La8As2Sb2SeS3 (C2/m) | r2SCAN meta-GGA | volume: 29.4 A^3/atom
Ba3MnSb2O6 (P-3m1, #164), under 6 GPa pressure | HLE17 | net magnetic moment μ: 0.37 μ_B/atom
Li4In2Al2Se3S5 (P1, #1) | ωB97X | calculated minimum direct band gap: 8.132 eV
PdZn4 intermetallic (Immm, #71), fixed PdCu4 cell | HSE06 hybrid DFT | calculated Eg: 0.00 eV
PtCd4 (Ccce) | SevenNet-l3i5 (machine-learned potential) (remark: doubtful) | formation energy: -0.09 eV per atom
La6SiC2I6 (C2/m, #12) | rev-vdW-DF2 | formation energy: -1.20 eV per atom
SnSeTe (Immm, #71), under 4.5 GPa pressure | HSE06+D3(BJ) | density of states N(E) averaged over approximately EF ± 0.2 eV: 0.086 states/eV per atom
MgCdS2 (P-3m1) | r2SCAN meta-GGA | GH: 29.95 GPa | Young's modulus (Voigt–Reuss–Hill average): 79.86 GPa | elastic stiffness coefficient c11: 127.8 GPa | elastic stiffness coefficient c12: 59.66 GPa | elastic stiffness coefficient c13: 43.70 GPa
lanthanum indium gallium oxide La4InGa3O12 (P-1, #2) | DFT (PBEsol) | aggregate shear-wave velocity VS: 3.151 km/s | ΘD (elastic): 454.2 K
Ge5SSe3Te (R3m, #160), ordered, space group R3m, 21% unlike pairs | r2SCAN meta-GGA | energy per atom referenced to the R3m-ordered phase with 29% unlike pairs: -0.161 meV atom⁻¹
In4Ga3AlAs8 (P-4m2) | r²SCAN0 | calculated Eg: 1.69 eV
Ca4Ni4Pb intermetallic (C2/m, #12) | MACE-MPA-0 (machine-learned potential) | formation energy: -0.19 eV per atom
magnesium molybdenum nitride Mg3MoN4 (Pmn21, #31), biaxially strained by +1.5% in the (010) plane, cell otherwise fixed | SevenNet-0 (machine-learned potential) | energy relative to the unstrained structure: 3.992 meV atom⁻¹ | mean in-plane stress σ∥ (positive = tensile): 3.145 GPa
α-CF4 (C2/c) | HSE06+BSE | binding energy of the first direct exciton: 3.403 eV | lowest bright exciton energy: 9.571 eV | n(589 nm) with excitonic effects: 1.336
La3ZrIr2Rh2 intermetallic (P4mm, #99) | PET-OMAD-S (machine-learned potential) | elastic stiffness coefficient c44: 7.14 GPa | Voigt-Reuss-Hill Poisson ratio ν_VRH: 0.468
In3BN2P2 (P3m1, #156), under 3 GPa pressure | TM | calculated Eg: 0.00 eV
silver cadmium indium sulfide AgCd2InS4 (I-42m, #121) | DFT (PBEsol) | ΘD (elastic): 214.2 K
TiNb2Ru4Al (R-3m) | DFT (PBEsol) (remark: without LO-TO splitting) | highest phonon wavenumber at q = 0 (without LO–TO splitting): 308 cm-1
CuIn2SbSe2 (I-4m2, #119) | DFT (PBEsol) | volume: 27.4 A^3/atom
Sb3Se4 (R-3m, #166), -1.2% uniaxial deformation along [11-20] | r²SCAN+D3(BJ) | volume: 27.1 A^3/atom
chromium boride Cr2B3 (Cmcm, #63) | r2SCAN meta-GGA | volume: 7.7 A^3/atom [measured: volume 8.10 Å³/atom (diffraction)]
Mn3FeNi4 intermetallic (P4/mmm, #123) | rVV10 | K0: 162 GPa
Tl2Se (P-3m1) | r2SCAN meta-GGA | volume: 33.3 A^3/atom
LaAg4Al2 intermetallic (I4/mmm, #139) | BEEF-vdW | density of states N(E) averaged over approximately EF ± 0.2 eV: 0.442 states/eV per atom
Ac2SeTeF2 (P-3m1, #164) | DFT (PBEsol) | CBM effective mass: 0.30 m0
Ni, -1.5% uniaxial deformation along [111] | OFR2 | calculated Eg: 0.00 eV [measured: unstrained Ni (Fm-3m): band gap 0 eV (a metal, no gap)]
HfZrSiO6 (I4mm, #107) | r²SCAN+rVV10 | CBM effective mass: 0.30 m0
cesium mercury aluminum chloride CsHgAlCl6 (P312, #149) | G0W0+BSE | binding energy of the first direct exciton: 1.413 eV | lowest bright exciton energy: 4.319 eV | n(589 nm) with excitonic effects: 1.704
sodium zinc antimonide NaZnSb (P4/nmm, #129), biaxially strained by +3% in the (001) plane, cell otherwise fixed | r2SCAN meta-GGA | density of states N(E) averaged over approximately EF ± 0.2 eV: 0.114 states/eV per atom | energy relative to the unstrained structure: 11.50 meV atom⁻¹ | mean in-plane stress σ∥ (positive = tensile): 2.366 GPa
Y2Pb intermetallic (P4/nmm, #129), fixed Y2Sb cell | HSE06 hybrid DFT | calculated Eg: 0.00 eV
Hf3Ta2Co2 (C2/m) | r2SCAN meta-GGA | density of states N(E) averaged over approximately EF ± 0.2 eV: 0.761 states/eV per atom
HfVMo2N2 (Amm2), on the lattice of TiVMo2N2 | DFT-LDA | density of states N(E) averaged over approximately EF ± 0.2 eV: 0.592 states/eV per atom